Calculated properties

Calculations on ordered Sn0.25Si0.75O2 (space group Immm, orthorhombic) (-1.5% uniaxial strain along [100]) with r²SCAN yield a me* of 0.37 m₀. With LDA, we obtain for ordered Sn0.5Ge0.5 (space group P63mc, hexagonal) a density of states within about 0.2 eV of the Fermi energy of 0.028 states/eV per atom, an arithmetic mean of the Voigt and Reuss shear moduli of 37.32 GPa, a modulus of elasticity (Hill average) of 91.70 GPa, an energy difference ΔE with respect to the P21 phase of -73.89 meV per atom, a Poisson's ratio (Hill) of 0.228 and an empirically estimated Vickers hardness of 5.636 GPa. Calculations on hexagonal CdSe with MACE-MPA-0 (machine-learned potential) yield a mean atomic volume of 30 Å^3/atom. Experiment gives CdSe (P63mc) a volume of 28.05 Å³/atom (diffraction). Calculations on BaAuP (space group P-6m2) with PBEsol (remark: doubtful: it includes the strain energy of another functional's geometry) yield an E_form of -0.9 eV per atom. With PBEsol, we obtain for Sc3Zr3MnSb2 (space group P-62m) (at 2 GPa) an a of 7.670 Å, a lattice parameter c of 3.645 Å, a calculated density of 6.322 g/cm³, an average nearest-neighbor distance of 2.803 Å, a shortest Mn nearest-neighbour distance of 2.583 Å and a d_max from Mn to its first coordination shell of 2.583 Å. With r²SCAN, we obtain for Al3 Ni1 Pt2 (space group Ibam, orthorhombic) a mean atomic volume of 16 Å^3/atom. Calculations on Cl6 Cs1 Na1 Rb1 Y1 (space group F-43m, cubic) with PBEsol yield a theoretical Eg (direct) of 5.056 eV. Calculations on Ba2 O7 P2 (space group C2/m, monoclinic) with MACE-MPA-0 (machine-learned potential) yield a minimum optical phonon frequency ω_min at the Γ point (imaginary modes negative) of -44.10 cm^-1. Calculations on Co7 Mn1 (space group P4/mmm, tetragonal) with PBEsol yield a theoretical VBM–CBM gap of 0.0 eV. Calculations on Pt3 Ti1 (space group Pmmn, orthorhombic) with r²SCAN yield a mean atomic volume of 15 Å^3/atom. In experiments on Pt3 Ti1 (P-3m1), the volume is 14.61 Å³/atom (diffraction). Calculations on antiperovskite Lu3AlC with SCAN yield a density of states within about 0.2 eV of the Fermi energy of 0.138 states/eV per atom. With GFN1-xTB (tight binding), we obtain for C1 N1 Ti2 (space group C2/m, monoclinic) (-3% uniaxial strain along [100]) a mean atomic volume of 9 Å^3/atom. Calculations on Ge3 Ni1 Pt5 (space group Amm2, orthorhombic) (at 12 GPa) with r²SCAN yield a d_max from Ge to its first coordination shell of 2.870 Å and a volume strain εV of -5.357 %. Calculations on C8H18N2O4 (space group C2/m, monoclinic) with rVV10 (remark: without LO-TO splitting) yield a highest Γ-point phonon frequency of 3046 cm^-1. Calculations on Cu1 Ge1 Zn2 (space group P63/mmc, hexagonal) (on the lattice of IrZn2Ge) with r²SCAN yield an average nearest-neighbor distance of 2.523 Å and an average of the 11 shortest interatomic distances from the Cu site of 2.676 Å. With PBEsol, we obtain for Al2 Ga1 O6 Sc1 (space group P-3m1, trigonal) (on the lattice of ScInAl2O6) a static dielectric constant of 18. With HSE06, we obtain for Na2SnMoN4 (space group I-4) a mean atomic volume of 15 Å^3/atom. With r2SCAN+rVV10, we obtain for C5FeSe5 (space group C2/c) (-1% biaxial strain in the (100) plane) a me* of 3.15 m₀. With PBEsol, we obtain for Cu1 In3 (space group P63/mmc, hexagonal) an E_form of 0.2 eV per atom. Calculations on Ti3FeCu (space group Fmmm) with EAM (force field) yield a mean atomic volume of 16 Å^3/atom. Calculations on C14H8S2 (space group P21/c) (at 4 GPa) with rVV10 yield a mean atomic volume of 9 Å^3/atom. Calculations on H1 Ni1 S2 (space group Pmn21, orthorhombic) with rev-vdW-DF2 yield an E_form of -0.3 eV per atom. With PET-OMat-S (machine-learned potential), we obtain for Ba1 Ir1 La2 (space group R-3m, rhombohedral) a mean atomic volume of 41 Å^3/atom. Calculations on Zr2Se3Te (space group C2/m) with HSE06+D3 yield an a of 14.60 Å, a cell parameter along the b axis of 3.835 Å, a lattice parameter c of 13.22 Å, a calculated density of 5.505 g/cm³, an average nearest-neighbor distance of 2.703 Å and an angle β between the conventional lattice vectors a and c of 116.9 degrees. With HSE06+D3(BJ), we obtain for C14H14Cl2N2OZn (space group P-1) (at 3 GPa) (remark: doubtful) a harmonic average of the effective mass of holes over crystal directions of 1.755 m₀. With r2SCAN+D3(BJ), we obtain for Hf2 S2 Se4 V1 (space group P-3m1, trigonal) a mean atomic volume of 23 Å^3/atom. Calculations on Al5 Co1 Ir4 (space group P4/mmm, tetragonal) with PBEsol+DMFT yield a highest long-lived on-site d-electron moment in the paramagnetic (PM) phase of 0.278 Bohr magnetons, an instantaneous d-shell moment (maximum over sites) of 1.352 Bohr magnetons and a quasiparticle mass renormalisation of 1.349. With PBEsol, we obtain for ordered Cd0.125Hg0.375Zn0.5Se (space group P3m1, trigonal) a mean atomic volume of 25 Å^3/atom. Calculations on C1 S2 (space group Cmce, orthorhombic) with HSE06+BSE yield a binding energy of the first direct exciton of 2.819 eV and a photon energy of the first optically allowed exciton resonance of 3.437 eV. Calculations on Ag7 Co1 (space group Fm-3m, cubic) (on the lattice of CoPd7) with r²SCAN yield a density of states within about 0.2 eV of the Fermi energy of 0.280 states/eV per atom, an electron spin polarization in an energy window around EF of -9.92 % and a maximum local spin moment of 1.993 Bohr magnetons. Calculations on BiNbO4 (space group Cmc21) (+1.5% biaxial strain in the (001) plane) with WC yield a theoretical VBM–CBM gap of 2.2 eV. In experiments on unstrained BiNbO4 (phase not stated), the band gap is 3.5 eV. Calculations on Cs3KRb2O6 (space group Imm2) (+2.4% biaxial strain in the (001) plane) with N12 yield a harmonic average of the effective mass of holes over crystal directions of 2.765 m₀.